DFT results

Crystal & Space group & Case & Theory & Remark & Computed band gap [eV] & expt. \\
\hline
Ba$_{4}$TiRuO$_{8}$ & Cmmm & -0.5% uniaxial strain along [010] & HSE06 hybrid DFT & - & 1.73 & - \\
S & P3221 & +1.5% uniaxial strain along [0001], other dimensions held & rev-vdW-DF2 & doubtful: it relaxed to a cell whose proportions differ from the given one's by over 8% & 1.63 & unstrained S (native sulfur, Fddd): band gap 2.6 eV (approximate) \\
PbSnO$_{3}$ & I4/mcm & - & rMS-RPBEl & - & 1.78 & PbSnO3 (Fd-3m): band gap 2.8 eV (powder, UV-vis diffuse reflectance) \\
Cr$_{6}$C$_{5}$ & C2/m & - & HSE06 hybrid DFT & - & 0.00 & - \\
Hg2Sn2STe3 & Pmmm & - & HSEsol & - & 0.00 & - \\
Ca$_{2}$VO$_{4}$ & Pbam & no spin & BLYP & - & 0.00 & - \\
enargite-type Cu$_{3}$PSe$_{4}$ & - & -3% biaxial strain in the (001) plane, other dimensions held & HSE06 hybrid DFT & - & 1.23 & unstrained Cu3PSe4 (Pmn21): band gap 1.35 eV (optical band gap) \\
Cd$_{3}$SbI$_{3}$ & Pm & - & WC & - & 0.72 & - \\
InGeTe$_{3}$ & R$\bar{3}$ & -1.5% biaxial strain in the (0001) plane & r2SCAN meta-GGA & - & 0.86 & - \\
ZnN$_{6}$ & C2 & - & HSE06 hybrid DFT & - & 5.15 & - \\
La$_{3}$RuSn & Pm$\bar{3}$m & at 4 GPa & HSE06 hybrid DFT & - & 0.00 & - \\
Ga8As3Sb5 & P3m1 & +0.75% shear strain between [11-20] and [1-100] & HSE06 hybrid DFT & - & 0.00 & - \\